First-principles data

When unstrained CdK2S4Sn (monoclinic) is measured, the band gap is 2.2 eV. When CdK₂S₄Sn (I-42m) (+1.5% biaxial strain in the (110) plane) is calculated with TASK, the calculated band gap is 3.48 eV.
We ran r2SCAN+D3(BJ) on Mo₃NbSe₇Te (P3m1) (at 4.5 GPa) and found that its calculated band gap is 0.00 eV.
When Ca₃STe₂ (I4/mmm) is calculated with PBEsol+D3, the calculated band gap is 1.60 eV.
When Al₃AsNP (Imm2) is calculated with PBEsol, the calculated band gap is 0.42 eV.
When Cl₂F₂KMn (P4/mmm) is calculated with HSE06, the calculated band gap is 0.00 eV.
When Br₆InK₂Tl₃ (C2) (+1.5% biaxial strain in the (001) plane, other dimensions held) is calculated with B3PW91, the calculated band gap is 3.79 eV.
When unstrained AsNb (I41md) is measured, the band gap is 0 eV (a metal, no gap). We ran N12 on AsNb (I4₁md) (+3.6% shear strain between [100] and [001]) and found that its calculated band gap is 0.00 eV.
We ran r2SCAN+SOC on BaCuSn (P4/nmm) (on the lattice of CaCuSn) and found that its calculated band gap is 0.00 eV.